First-principles data

Within r²SCAN, Ti29N30 (space group P3m1, no. 156) (face: (0 1 15)) is found to have a share of the equilibrium shape on {0 1 15} of 25 %.
LiMg8Zn8Si16P31 (space group P1, no. 1) was studied in LAK, where its density equals 2.74 g/cm³ and its energy above competing phases equals 56 meV/atom.
Within the study of adsorption in HSE06+D4 (starting from r²SCAN's structures), K8Sc9Zr18O18N18 (0001) (space group P3m1, no. 156) is found to have an adsorption energy of CO by HSE06+D4 of -0.34 eV.
Within the study of a defect (r²SCAN+rVV10, against HSE06's band edges), Ge on As's site in BiAs3O6 (space group R-3m) is found to have a dopant's formation energy in mid-gap of 1.93 eV.
Within r²SCAN+rVV10, RbZr2Au3Ga3 (space group P-6m2, no. 187) is found to have a volume of 21.9 Å³/atom.
Within r²SCAN+U, VO (space group Cmcm, no. 63) is found to have a shear modulus of 107 GPa and a Young's modulus of 269 GPa.
Within HSE06, LiGaO2 (space group Pmc2_1, no. 26) is found to have a calculated least direct gap of 4.99 eV and a calculated band gap with spin-orbit coupling of 4.98 eV. In the lab, LiGaO2 (Pna21) shows a band gap of 5.6 eV (powder, optical band gap).
NaSc6N2 (space group P3, no. 143) was studied in r²SCAN (remark: the magnetic order is undecided), where its net moment equals 0.00 μB/atom.
Within r²SCAN+rVV10, Pb2CdS3 (space group P21/m) is found to have a net moment of 0.00 μB/atom.
Within HSE06, Ge2Si13 (space group P2_1/m, no. 11) is found to have a calculated least direct gap of 1.26 eV, a calculated band gap with spin-orbit coupling of 1.15 eV, a density of 2.72 g/cm³ and an energy above competing phases of 24 meV/atom.
Within r²SCAN, the (110) surface of W7Zn (space group Im-3m) is found to have an adsorption energy of whole H2 in r2SCAN of -0.73 eV.
RuTa2O6 (space group P42/mnm) was studied in r²SCAN, where its volume equals 11.5 Å³/atom.